First-principles data

Q: What does SCAN give for PbSn4S5 in I4/mmm?
A: The average volume per atom is 25 Å³ per atom.

Task: estimate the SevenNet-l3i5 (machine-learned potential) result for Bi2TiAlO6 in P4/mmm.
Answer: average volume per atom 12 Å³ per atom

Task: estimate the PET-OMat-S+D3(BJ) (machine-learned potential) result for Al$_4$AsSb$_3$ in R3m (ε$_{biax}$ = +1% in the (0001) plane) (remark: without LO-TO splitting).
Answer: highest Γ-point phonon frequency 358 cm-1

Task: estimate the DFT (r2SCAN) result for HfSn$_3$S$_8$ in R$\bar{3}$m.
Answer: calculated band gap 1.0 eV

Q: What does DFT (PBEsol) give for SrNiOTe in Cmcm (at p = 4 GPa) (remark: doubtful: the average over energy may be far from the value at the Fermi level itself, and can even change the other way)?
A: The density of states within about 0.2 eV of the Fermi energy is 0.350 states/eV per atom.

Task: estimate the PET-OMat-S (machine-learned potential) result for MgCoO$_2$ in P3m1 (remark: not the ground state).
Answer: elastic constant C$_{44}$ 36.77 GPa

Task: estimate the r2SCAN+rVV10 result for NaLiCr2F8 in Immm (+2.4% biaxial strain in the (100) plane) (remark: doubtful: it includes the strain energy of another functional's geometry).
Answer: strain energy 9.381 meV/atom

Q: What does PBEsol+D3(BJ) give for InGa3P3Sb in Pmm2 (remark: doubtful: it includes the strain energy of another functional's geometry)?
A: The formation enthalpy is -0.2 eV per atom.

Task: estimate the DFT (PBE) result for Mn$_4$ZnO$_8$ in C2/m ((001) in-plane biaxial strain of +2.4%, no out-of-plane cell relaxation) (remark: doubtful).
Answer: strain energy 11.69 meV/atom

Q: What does DFT (PBE) give for ordered In₀.₅Ga₀.₅AlO₃ in Cm?
A: The average electron effective mass is 0.30 m0.

Task: estimate the AM05 result for fluorite-type CoSi2 in Fm-3m (-2.25% biaxial strain in the (111) plane, other dimensions held).
Answer: calculated band gap 0.0 eV

Task: estimate the PBEsol+U result for CdZnW$_2$O$_8$ in P2 (ε$_{biax}$ = +1.6% in the (100) plane).
Answer: strain energy 3.662 meV/atom and average in-plane normal stress (+ tensile, − compressive) 3.309 GPa

Q: What does DFT-LDA give for TiTaSi2 in Pmmm?
A: The polycrystalline transverse sound velocity is 3.058 km/s and the Debye temperature from elastic wave velocities is 416.7 K.

Task: estimate the HSE06@PBE result for In$_5$AlN$_6$ in R3 (ε$_{biax}$ = -2.4% in the (0001) plane).
Answer: calculated direct gap E$_g$,dir 1.075 eV

Q: What does Stillinger-Weber (force field) give for Cd$_4$ZnSeS$_4$ in Cm (-2.4% uniaxial strain parallel to [010])?
A: The average volume per atom is 24 Å³ per atom.

Q: What does HSE06@PBE give for chalcopyrite CdGeP$_2$ in I$\bar{4}$2d (+1.5% [100] uniaxial strain, lateral dimensions fixed)?
A: The calculated band gap is 1.4 eV.
In experiments on unstrained CdGeP2 (I-42d), the band gap is 1.8 eV (0 K).

Q: What does DFT (PBEsol) give for Au$_3$Pd$_5$Sn$_8$ in Pm?
A: The density ρ is 10.43 g/cm³, the mean distance to the closest neighbouring atom is 2.729 Å, the lattice constant a is 7.218 Å, the cell length b is 4.076 Å, the c is 11.21 Å and the β angle of the conventional unit cell is 90.08 °.

Task: estimate the DFT (PBEsol) result for ScGaAlN$_3$ in Cc (remark: doubtful).
Answer: harmonic average of the effective mass of holes over crystal directions 1.832 m0

Q: What does DFT (PBEsol) give for InAlP$_2$ in P$\bar{6}$m2?
A: The Fermi-surface average of v$_F$ is 3.720 10⁵ m/s, the Voigt–Reuss–Hill shear modulus is 16.13 GPa, the Young's modulus (Voigt–Reuss–Hill average) is 45.10 GPa, the polycrystalline Poisson's ratio ν (Hill average) is 0.398, the longitudinal wave speed c$_L$ in a polycrystal is 4.989 km/s and the polycrystalline transverse sound velocity is 2.053 km/s.

Q: What does hybrid DFT (HSE06) give for an ultrathin sheet of SnSiSSe$_3$?
A: The calculated band gap is 0.7 eV.

Q: What does DFT (PBEsol) give for ZnWO$_4$ in P2/c (-0.75% uniaxial strain parallel to [100])?
A: The ε$_s$ is 18.
When unstrained ZnWO4 (P2/c) is measured, the static permittivity is 15 (microwave permittivity).

Task: estimate the DFT (r2SCAN) result for CdHgZn$_2$S$_4$ in P3m1 (remark: doubtful: it includes the strain energy of another functional's geometry).
Answer: formation enthalpy -0.7 eV per atom

Task: estimate the r2SCAN+rVV10 result for Sr$_2$ZrRuO$_6$ in P4/mmm (remark: not the ground state; doubtful: it includes the strain energy of another functional's geometry).
Answer: formation enthalpy -2.9 eV per atom

Task: estimate the DFT (r2SCAN) result for Hf2ZrTiO8 in R3m (at 2 GPa).
Answer: lattice constant a 3.546 Å, c 34.27 Å, density ρ 8.329 g/cm³, mean distance to the closest neighbouring atom 2.126 Å, minimum first-shell distance around O 2.014 Å and distance from oxygen to the furthest atom in its first coordination sphere 2.489 Å

Q: What does DFT (PBEsol) give for LaYCu$_2$Sb$_4$ in P4mm (ε$_{biax}$ = -2.4% in the (110) plane)?
A: The average volume per atom is 22 Å³ per atom.

Task: estimate the PBE+D3(BJ) result for HfTi$_4$Se$_{10}$ in P$\bar{3}$m1 (ε$_{biax}$ = +1.5% in the (0001) plane).
Answer: lattice constant a 3.587 Å, c 29.20 Å, density ρ 5.918 g/cm³, mean distance to the closest neighbouring atom 2.579 Å, minimum first-shell distance around Hf 2.642 Å and distance from hafnium to the furthest atom in its first coordination sphere 2.642 Å

Task: estimate the GFN1-xTB (tight binding) result for 2H-WSe$_2$ (ε$_{biax}$ = -2% in the (0001) plane).
Answer: strain energy 9.943 meV/atom and average in-plane normal stress (+ tensile, − compressive) -4.380 GPa

Q: What does GFN1-xTB (tight binding) give for WMoS$_4$ in P$\bar{6}$m2 (remark: doubtful: it relaxed to a cell whose proportions differ from the given one's by over 8%)?
A: The calculated direct gap E$_g$,dir is 1.123 eV.
In the lab, Mo0.5W0.5S2 (alloy, 2H, P63/mmc) shows a smallest direct gap of 1.94 eV (80 K, reflectance spectroscopy).

Task: estimate the DFT (PBEsol) result for Ga$_3$AlAsP$_2$Sb in Pm.
Answer: average volume per atom 23 Å³ per atom

Task: estimate the MACE-MPA-0 (machine-learned potential) result for cubic CsGeI$_3$ in Pm$\bar{3}$m.
Answer: average volume per atom 44 Å³ per atom
Measurements on CsGeI3 (R3m) find a volume of 42.79 Å³/atom (293 K, diffraction).

Q: What does DFT (r2SCAN) give for corundum-type In2O3 in R-3c (remark: doubtful: it includes the strain energy of another functional's geometry)?
A: The formation enthalpy is -1.8 eV per atom.
In the lab, it shows a formation enthalpy of -925.92 kJ/mol, or -1.9193 eV/atom (α, 298 K).

Task: estimate the DFT (PBEsol) result for CuCo5S8 in F-43m (-0.5% biaxial strain in the (111) plane).
Answer: density of states within about 0.4 eV of the Fermi energy 0.552 states/eV per atom, strain energy 0.417 meV/atom and average in-plane normal stress (+ tensile, − compressive) -0.896 GPa